compound	symmetry	case	expt.	theory	remark	result
Ti3Co2NiSi3	Amm2	-	-	MACE-MPA-0 (machine-learned potential)	-	GH 82.32 GPa; E_VRH 214.9 GPa; Voigt-Reuss-Hill Poisson ratio ν_VRH 0.305; longitudinal sound speed in the polycrystalline material 7.167 km s⁻¹; polycrystalline transverse sound velocity 3.793 km s⁻¹; Debye temperature from elastic wave velocities 536.3 K
As3Ir4MnY2	P-4m2	-	-	r2SCAN	not the ground state	net spin moment 0.36 μB per atom
hexalithium uranate	R-3m	biaxial ε∥ = +3%, (0001) plane	unstrained Li6UO6 (R-3m): a = 8.338, c = 7.352 Å (diffraction)	r2SCAN	-	cell parameter a 8.619 Å; unit-cell edge length c 7.245 Å; ρ_calc 4.015 g/cc; mean NN distance 1.980 Å; minimum first-shell coordination distance d_min of O 1.969 Å; longest O–neighbour distance in the first coordination sphere 2.106 Å
A15 SnV3	Pm-3n	-3.6% [111] uniaxial strain	-	PET-MAD-S 1.6 (machine-learned potential)	-	energy difference ΔE with respect to the unstrained lattice 7.017 meV/atom; stress along the uniaxial loading direction (positive for tension) -3.864 GPa
CuInSb	I4mm	-	-	MACE-MPA-0 (machine-learned potential)	-	cell volume per atom 22.1 Å3/atom
BaCa5O6	C2/m	biaxial ε∥ = +1.5%, (001) plane	-	PBEsol	doubtful	hole eff. mass (directional harmonic avg.) 1.246 m_0
Co3HgZn2Zr3	Amm2	-	-	PBEsol	-	cell parameter a 6.640 Å; cell length b 11.98 Å; unit-cell edge length c 7.012 Å; ρ_calc 9.308 g/cc; mean NN distance 2.546 Å; minimum first-shell coordination distance d_min of Zr 2.651 Å
Al2In4N5P	P3m1	-	-	r²SCAN+rVV10	-	cell volume per atom 15.0 Å3/atom
Au3Mg5	Cmmm	-	-	PBEsol	-	ΔHf -0.50 eV atom⁻¹
HgCr2O4	I41/amd	-3% biaxial strain in the (100) plane	HgCr2O4 (Fd-3m): ordered moment 1.74 μB (for Cr, assuming a single magnetic phase, at a low temperature, by neutron diffraction, on a polycrystal)	r²SCAN+rVV10	-	largest local magnetic moment (spin contribution) 2.407 μ_B
AlGaN7Sc5	R3m	biaxial ε∥ = -0.5%, (0001) plane	-	r2SCAN	-	cell parameter a 3.107 Å; unit-cell edge length c 53.43 Å; ρ_calc 4.679 g/cc; mean NN distance 2.188 Å; minimum first-shell coordination distance d_min of Al 2.117 Å; longest Al–neighbour distance in the first coordination sphere 2.118 Å
AsCdGaSe	R3m	-	-	evGW@r²SCAN	-	calculated lowest direct bandgap 1.270 eV
IrMoNi	P2_1/m	biaxial ε∥ = -1.5%, (001) plane	-	r2SCAN	-	mean density of states in a window of roughly ±0.2 eV centred on EF 0.714 states/eV per atom; energy difference ΔE with respect to the unstrained lattice 7.943 meV/atom; average in-plane stress (tensile positive) -6.368 GPa
Pb6S2SeTe3	Pmmm	biaxial ε∥ = -1.5%, (001) plane	-	HSE06	-	calculated band-gap energy 0.23 eV
C56H62Sn2	P-1	-	-	PET-OMat-S+D3(BJ) (machine-learned potential)	-	ΔHf -0.06 eV atom⁻¹
Cd6Hg2S7Se	P3m1	-	-	r²SCAN0	-	reflectivity R(λ = 589 nm) 17.82 %; 589 nm refractive index 2.461; extinction coefficient k at 589 nm 0.004; 193 nm refractive index 2.388; extinction coefficient k at 193 nm 1.253
Ge3SSe2Te3	P3m1	-	-	rMS-RPBEl	-	mean density of states in a window of roughly ±0.2 eV centred on EF 0.528 states/eV per atom
Cs2F5Mn	P4/mmm	-	-	PBEsol	not the ground state; doubtful: the gap is so narrow that the bands may be inverted	hole eff. mass (directional harmonic avg.) 1.628 m_0
As4CaIn2Sr2	C2/m	-	-	PBEsol	-	cell volume per atom 26.5 Å3/atom
HgMg2SeTe3Zn	P1	-	-	vdW-DF-C09	-	effective mass of electrons 0.10 m_0
bismuth phosphide	P2_1/m	under 0.5 GPa pressure	-	BEEF-vdW	-	calculated band-gap energy 0.00 eV
Ba2O3Zn	Immm	-	-	MGGAC	-	effective mass of electrons 0.63 m_0
FeLiNbSn	F-43m	under biaxial strain of +1% in the (001) plane, other dimensions fixed	-	MGGAC	-	calculated lowest direct bandgap 1.415 eV
TiNi2Si6	Immm	+1% biaxial strain in the (010) plane	-	PBEsol	-	cell volume per atom 14.1 Å3/atom
C5N4	R3c	-	-	DD-r²SCANH	-	calculated band-gap energy 10.09 eV
HfNbTa	P3m1	-	-	WC	-	mean density of states in a window of roughly ±0.2 eV centred on EF 1.279 states/eV per atom; avg. Fermi velocity vF 3.082 10⁵ m/s
GeMnS3	Cmcm	-	-	r2SCAN	-	calculated band-gap energy 0.00 eV
C5H13Cl3N2Zn	P21	at 6 GPa	-	HSE06+D3	-	calculated band-gap energy 7.04 eV
BaSb3	P21/c	-3.6% biaxial strain in the (001) plane	-	B1WC	-	calculated lowest direct bandgap 1.197 eV
AgBaCu2	R-3m	-	-	HISS	-	calculated band-gap energy 0.00 eV
HfIn2Pt12Zr	I4/mmm	-	-	mBEEF	-	mean density of states in a window of roughly ±0.4 eV centred on EF 0.471 states/eV per atom
Fe6NiPt	P4/mmm	33% unlike-species pairs, P4/mmm ordering	-	MS-B86bl	-	net spin moment 2.21 μB per atom